Simulation summary

Tb3ThN4 (space group Cmmm), neutral point defect V_{N}, N-rich by r2SCAN => E_f 4.20 eV
Ga7Ti8RuF48 (space group P-1) by HSE06 => ΔEf -3.16 eV/atom
ordered Ta0.75Nb0.25VO5 (space group Pm) by the study of doping limits (r2SCAN, against HSE06's band edges) => n-type doping limit below the CBM -0.14 eV, VBM-referenced Fermi energy at the hole-doping limit 1.65 eV
1:2 ordered perovskite Ba3CoNb2O9 by r2SCAN+U => magnetization M 0.00 μB per atom; vs experiment: saturation moment per atom 0.1 μB (powder, in a saturating field, 0.5 K, SQUID magnetometry)
K3BiAs6Se12 (space group P-3), (01-12) surface by r2SCAN => surface energy γ 0.16 J/m^2
CrB-type YCo by r2SCAN => ΔEf -0.10 eV/atom
HfZr2N (space group C2221) by r2SCAN+rVV10 => magnetization M 0.00 μB per atom
YSc2N3 (space group P-3m1) by r2SCANh => theoretical band gap Eg 0.91 eV
ScTiO (space group P3m1) by r2SCAN => specific surface energy of the easiest face in its most favourable termination 1.20 J/m^2, Φ (lowest-energy face, lowest-energy termination) 3.23 eV
Hf(CN2)2 (space group Pbcn) by r2SCAN => modulus of elasticity in shear 20 GPa, E 54 GPa
CaPbSe2 (space group R-3m) by HSE06 with spin-orbit coupling => theoretical band gap Eg 1.51 eV
Ir2BeSi (space group Fm-3m), (331)-oriented surface by r2SCAN => vacuum work function 5.11 eV
Tl4Nb4O13 (space group F-43m), (111)-oriented surface by r2SCAN+rVV10 => surface energy γ 0.88 J/m^2
cubic LaAlO3 (space group Pm-3m) by r2SCAN => B0 212 GPa; vs experiment: LaAlO3 (R-3c): bulk modulus 190 GPa
Bi4GeS7 (space group C2/m), (001)-oriented surface, against: CdTe by band alignment in G0W0 (on r2SCAN's bands) => G₀W₀ ionisation potential (IP) 5.61 eV, G0W0 electron affinity 4.51 eV, E_CBM − E_CBM(CdTe) for the most stable facet in G₀W₀ -0.02 eV, G0W0 hole injection barrier from CdTe at the lowest-energy surface -0.69 eV, G0W0 barrier min(Φe, Φh) for injection from CdTe -0.69 eV
TaTc (space group Pm-3m), (110)-oriented surface by r2SCAN => energy of hydrogen adsorption with the regularized-restored SCAN (r²SCAN) functional -0.98 eV, E_ads of OH (r2SCAN) -1.818 eV, difference in adsorption energy (H minus OH) at the r2SCAN level 0.84 eV
ordered Mg1.5Cd1.5Rh (space group R3m) by r2SCAN => ΔEf -0.25 eV/atom
alpha-Nb2C (space group Pnma), (011)-oriented surface by r2SCAN+rVV10 => surface energy γ 3.04 J/m^2
orthorhombic BiTaO4 by r2SCAN => density 9.06 g/cm³, energy relative to competing phases -32 meV atom⁻¹, E_coh per atom 6.03 eV/atom; vs experiment: BiTaO4 (phase not stated): density 9.149 g/cm³ (from XRD lattice parameters)
GaNb4Se8 (space group F-43m) by r2SCAN => atomic volume 22.2 Å³ per atom; vs experiment: volume 21.76 Å³/atom (diffraction)
Pt3Sn2 (space group Cmcm) by r2SCAN => theoretical band gap Eg 0.00 eV
D03 Fe3Ga (space group Fm-3m) by r2SCAN => magnetization M 1.92 μB per atom
BaInAlSe4 (space group P4/nbm) by r2SCAN+rVV10 (remark: no self-trapped carrier was found) => EST (hole) 0.00 eV
ThGe2 (space group Cmcm), (001) surface by r2SCAN => surface energy γ 1.00 J/m^2